DFT results

With GGA-PBE, we obtain for NbWAl10 intermetallic (No. 149) (remark: doubtful: the average over energy may be far from the value at the Fermi level itself, and can even change the other way) an electronic density of states near the Fermi level (within about 0.4 eV) of 0.295 states/eV per atom. Calculations on Sb_Sn (site 2 of 2) in TiSn2S3Se3 (No. 156) (1 in 8) with r²SCAN+D3(BJ) (remark: doubtful: the moment doesn't fit the electron count, so bands are partly filled on this k-mesh) yield a net spin magnetic moment per cell of 0.562 Bohr magnetons and a maximum local spin moment of 0.076 Bohr magnetons. Calculations on hafnium titanium nitride (HfTiN) (No. 65) with r²SCAN yield an electronic density of states near the Fermi level (within about 0.2 eV) of 0.418 states/eV per atom. With r²SCAN, we obtain for Nb substituting for Al in B2 AlRu (Pm-3m) (6.25% Nb) an electronic density of states near the Fermi level (within about 0.4 eV) of 0.655 states/eV per atom. With LDA, we obtain for the (110) facet of AlInGaPSb2 (No. 20) (11.5 Å film) (remark: doubtful: it includes the strain energy of another functional's geometry) a surface energy per unit area of 0.75 J m-2. With PET-OMat-S (machine-learned potential), we obtain for neutral Pt_Cu in L11 PtCu (No. 166) (32-atom cell, Pt-rich) an E_f of -0.07 eV. Calculations on the (11-20) surface of InAlAsSb (P3m1) (6.5 Å film) with GGA-PBEsol yield an EA of 4.43 eV. With MACE-MPA-0 (machine-learned potential), we obtain for the (0001) facet of tin oxide (SnO2) (No. 154) (6.3 Å film) a surface energy per unit area of 0.62 J m-2. With GGA-PBEsol, we obtain for neutral F_i in calcium manganese nitride (Ca6MnN5) (No. 193) (24-atom cell) a net spin magnetic moment per cell of 3.001 Bohr magnetons and a maximum local spin moment of 1.671 Bohr magnetons. With GGA-PBEsol, we obtain for the (010) surface of Sn4GeS3Te2 (R3m) (6.2 Å film) an average nearest-neighbour interatomic distance of 2.616 Å, a geometric slab thickness excluding atomic radii of 4.302 Å and a min. internuclear distance of 2.436 Å. With MACE-MPA-0 (machine-learned potential), we obtain for ScZnAlO4 (R3m) an incompressibility of 149 GPa. Calculations on Ge substituting for B in Na3BN2 (P21/c) (1 in 4) with GGA-PBE yield an a of 5.888 Å, a length of lattice vector b of 8.256 Å, a length of lattice vector c of 8.123 Å, an average distance from the impurity site to the 2 nearest atoms of 1.772 Å and a lattice volume change on a per-atom basis of 7.264 %. Calculations on PtPdGeSi (P21/m) with PET-OMat-S (machine-learned potential) yield a lowest optical phonon frequency at Γ (imaginary shown as negative) of 55.05 cm⁻¹. Calculations on O_N (next to 4 Ga) in ordered Ga1.5Al0.5NP (No. 8) (1 in 8) with MACE-MPA-0 (machine-learned potential) yield an energy of substitution of -2.49 eV. With GGA-PBEsol, we obtain for P_S in a sheet of TaSSe (1 in 12) an energy of substitution of 1.42 eV. With PBE+D3(BJ), we obtain for the (11-20) facet of copper indium oxide (CuInO2) (No. 156) (7.0 Å film) a theoretical bandgap energy of 0.00 eV. Calculations on Te_Se in ThOSe (No. 129) (1 in 8) with GGA-PBEsol yield a theoretical largest Eg near the Fermi energy of 0.490 eV and a theoretical HOMO-LUMO energy gap ΔEHL of 0.490 eV. When undoped ThOSe (P4/nmm) is measured, the band gap is 1.65 eV (single crystal, single-crystal optical absorption). Calculations on a sheet of In3GaSe3S with GGA-PBEsol (remark: doubtful) yield an ionisation energy of 5.91 eV. With GGA-PBEsol, we obtain for Ge_P (site 3 of 7) in ordered Ga0.5Al0.5P0.875As0.125 (No. 156) (4.76% Ge) an a of 3.867 Å, a length of lattice vector c of 25.58 Å, an average distance from the impurity site to the 4 nearest atoms of 2.417 Å and a lattice volume change on a per-atom basis of 0.530 %. With revPBE, we obtain for neutral Va_Pt in platinum germanide (PtGe2) (No. 58) (24-atom cell) an electronic density of states near the Fermi level (within about 0.4 eV) of 0.389 states/eV per atom. With r²SCAN, we obtain for the (111) facet of IrSn2 intermetallic (No. 225) (14.7 Å film) an electronic density of states near the Fermi level (within about 0.2 eV) of 0.549 states/eV per atom. Calculations on Pb substituting for Ta in TaNb2C3 (Immm) (under +2% of biaxial strain in the (001) plane ({110} on the underlying cubic axes), 1 in 5) with LDA yield an energy of substitution of 7.38 eV. With LAK, we obtain for ordered AlP0.5Sb0.5 (No. 156) (remark: doubtful: it includes the strain energy of another functional's geometry) a formation enthalpy of -0.37 eV/atom. Calculations on thortveitite (Sc2Si2O7) (C2/m) with revTPSS (remark: doubtful: it includes the strain energy of another functional's geometry) yield a formation enthalpy of -3.20 eV/atom.